Task: estimate the HSE06 result for 2H-CuGaO2 (P6_3/mmc).
Answer: calculated smallest direct gap 3.816 eV
As measured, CuGaO2 (Pna21) has a band gap of 1.47 eV (powder, diffuse reflectance absorption edge).

Q: What does DD-r2SCANH give for orthorhombic AsOF (Pnma)?
A: The calculated smallest direct gap is 6.699 eV.